DFT results

Within PET-OMat-S (machine-learned potential), Be2Cd3S4Te (I-4m2) is found to have a G_Hill of 16.99 GPa, an aggregate Young's modulus Y (VRH) of 46.61 GPa, a C11 of 87.23 GPa, a C12 of 38.39 GPa, a C13 of 51.25 GPa and a C33 of 91.56 GPa. RuNbMo2O10 (No. 99) was studied in PET-OMat-S (machine-learned potential), where its G_Hill equals 51.95 GPa, its aggregate Young's modulus Y (VRH) equals 134.6 GPa, its C11 equals 214.4 GPa, its C12 equals 66.75 GPa, its C13 equals 56.17 GPa and its C33 equals 202.4 GPa. Cu6GaBi (No. 187) was studied in PET-OMat-S (machine-learned potential), where its G_Hill equals 28.11 GPa, its aggregate Young's modulus Y (VRH) equals 77.08 GPa, its C11 equals 117.0 GPa, its C12 equals 79.48 GPa, its C13 equals 89.84 GPa and its C33 equals 160.6 GPa. Within WC, diamond cubic Si (Fd-3m) is found to have a G_Hill of 59.51 GPa, an aggregate Young's modulus Y (VRH) of 146.3 GPa, a C11 of 150.5 GPa, a C12 of 60.12 GPa and a C44 of 71.57 GPa. Measurements on Si (Fd-3m) find a shear modulus of 68.1 GPa (treated as isotropic solid), a Young's modulus of 163 GPa (single crystal, listed for {111} crack plane), a C11 of 167.5 GPa (diamond), a C12 of 65.23 GPa (diamond cubic, single crystal) and a C44 of 79.59 GPa (diamond cubic, single crystal). cuprite (Cu2O) was studied in PBEsol, where its G_Hill equals 5.67 GPa, its aggregate Young's modulus Y (VRH) equals 16.75 GPa and its C44 equals 4.71 GPa. When it is measured, the shear modulus is 10.3 GPa (Cu2O type, 293 K, Hill average from single-crystal elastic constants, ultrasonic pulse), the Young's modulus is 30.12 GPa (cuprite) and the C44 is 10.9 GPa (cubic). ordered Cd0.75Hg0.25Se0.75Te0.25 (No. 156) was studied in Stillinger-Weber (force field), where its G_Hill equals 24.34 GPa, its aggregate Young's modulus Y (VRH) equals 62.66 GPa, its C11 equals 80.98 GPa, its C12 equals 32.38 GPa, its C13 equals 31.14 GPa and its C33 equals 90.61 GPa. Within PET-OMat-S (machine-learned potential), L12 PdNi3 (No. 221) is found to have a G_Hill of 79.97 GPa, an aggregate Young's modulus Y (VRH) of 210.1 GPa, a C11 of 255.4 GPa, a C12 of 153.9 GPa, a C44 of 108.5 GPa and a ν_VRH of 0.314. ZrSnS4 (P-3m1) was studied in PBE+D3(BJ), where its G_Hill equals 25.04 GPa, its aggregate Young's modulus Y (VRH) equals 61.45 GPa, its C11 equals 132.4 GPa, its C12 equals 30.21 GPa and its C13 equals 10.62 GPa. CoCu (No. 166) was studied in EAM (force field), where its G_Hill equals 61.15 GPa, its aggregate Young's modulus Y (VRH) equals 160.2 GPa, its C11 equals 253.2 GPa, its C12 equals 102.8 GPa, its C13 equals 74.14 GPa and its C33 equals 256.8 GPa. ordered Cs2Hf0.5Ti0.5Cl6 (No. 166) was studied in PET-OMat-S (machine-learned potential), where its G_Hill equals 3.80 GPa, its aggregate Young's modulus Y (VRH) equals 9.88 GPa, its C11 equals 13.51 GPa, its C12 equals 5.68 GPa, its C13 equals 5.35 GPa and its C33 equals 14.52 GPa. Within MACE-MPA-0 (machine-learned potential), hexagonal ZnSe is found to have a G_Hill of 25.92 GPa, an aggregate Young's modulus Y (VRH) of 67.79 GPa, a C11 of 95.74 GPa, a C12 of 46.48 GPa, a C13 of 33.32 GPa and a C33 of 111.5 GPa. Experimentally, ZnSe (F-43m) has a shear modulus of 29.1 GPa and a Young's modulus of 70.3 GPa (polycrystal, CVD material). C15 ScAl2 (Fd-3m) was studied in PBEsol, where its G_Hill equals 73.59 GPa, its aggregate Young's modulus Y (VRH) equals 174.6 GPa, its C11 equals 199.3 GPa, its C12 equals 39.45 GPa, its C44 equals 69.64 GPa and its ν_VRH equals 0.186. W2VGe2Si4 (C2/m) was studied in PET-OMAD-S (machine-learned potential), where its G_Hill equals 148.3 GPa, its aggregate Young's modulus Y (VRH) equals 353.9 GPa, its ν_VRH equals 0.193, its longitudinal wave speed c_L in a polycrystal equals 6.522 km/s, its v_t (polycrystal) equals 4.024 km/s and its Debye temperature Θ_D from the average sound velocity equals 553.4 K. Ti3PtPd2Ge3 (No. 38) was studied in MACE-MPA-0 (machine-learned potential), where its G_Hill equals 60.68 GPa and its aggregate Young's modulus Y (VRH) equals 161.1 GPa. Within SevenNet-l3i5 (machine-learned potential), LiPd (No. 187) is found to have a G_Hill of 26.59 GPa, an aggregate Young's modulus Y (VRH) of 71.51 GPa, a C11 of 136.9 GPa, a C12 of 81.76 GPa, a C13 of 37.76 GPa and a C33 of 115.9 GPa. ordered HfGe0.5Si0.5O4 (No. 119) was studied in PET-OMat-S (machine-learned potential), where its G_Hill equals 94.99 GPa, its aggregate Young's modulus Y (VRH) equals 247.5 GPa, its C11 equals 376.1 GPa, its C12 equals 74.45 GPa, its C13 equals 140.3 GPa and its C33 equals 444.3 GPa. Within r2SCAN, CdZn5S6 (No. 156) is found to have a G_Hill of 30.42 GPa, an aggregate Young's modulus Y (VRH) of 80.25 GPa, a C11 of 114.9 GPa, a C12 of 55.15 GPa and a C13 of 45.20 GPa. fluorite TiO2 (No. 225) was studied in AM05, where its G_Hill equals 88.93 GPa, its aggregate Young's modulus Y (VRH) equals 240.2 GPa, its C11 equals 634.9 GPa, its C12 equals 83.41 GPa and its C44 equals 31.44 GPa. As measured, TiO2 (phase not stated) has a Young's modulus of 283 GPa (298 K, isotropic average from single-crystal elastic constants). As measured, TiO2 (tetragonal) has a shear modulus of 113 GPa (293 K, polycrystal average from single-crystal data). Within LDA, CuAu-ordered GaAs0.5Sb0.5 (No. 115) is found to have a G_Hill of 38.08 GPa, an aggregate Young's modulus Y (VRH) of 95.05 GPa, a C11 of 119.6 GPa, a C12 of 24.50 GPa, a C13 of 44.67 GPa and a C33 of 99.15 GPa. Within LDA, cubic HfO2 (Fm-3m) is found to have a G_Hill of 125.5 GPa, an aggregate Young's modulus Y (VRH) of 329.0 GPa, a C11 of 617.8 GPa, a C12 of 124.8 GPa and a C44 of 77.03 GPa. Measurements on HfO2 (P21/c) find a shear modulus of 109.2 GPa (powder, sonic resonance at room temperature). Measurements on HfO2 (monoclinic, P21/c) find a Young's modulus of 240 GPa (298 K). Within SevenNet-l3i5 (machine-learned potential), Mn3FeNi12 (P4/mmm) is found to have a G_Hill of 72.13 GPa, an aggregate Young's modulus Y (VRH) of 191.2 GPa, a C11 of 236.0 GPa, a C12 of 153.5 GPa, a C13 of 154.7 GPa and a C33 of 244.0 GPa. Within PET-OMAD-S (machine-learned potential), BAl2AsSb2 (P3m1) is found to have a G_Hill of 34.47 GPa, an aggregate Young's modulus Y (VRH) of 88.02 GPa, a C11 of 109.5 GPa, a C12 of 40.06 GPa, a C13 of 36.77 GPa and a C33 of 150.2 GPa. AlGa2P3 (No. 119) was studied in GFN1-xTB (tight binding), where its G_Hill equals 38.76 GPa, its aggregate Young's modulus Y (VRH) equals 97.96 GPa, its C11 equals 127.5 GPa, its C12 equals 28.42 GPa, its C13 equals 51.40 GPa and its C33 equals 103.8 GPa. Within PBE, ordered BaSe0.75S0.25 (No. 221) is found to have a G_Hill of 21.91 GPa, an aggregate Young's modulus Y (VRH) of 54.95 GPa, a C11 of 82.24 GPa, a C12 of 14.72 GPa and a C44 of 16.29 GPa.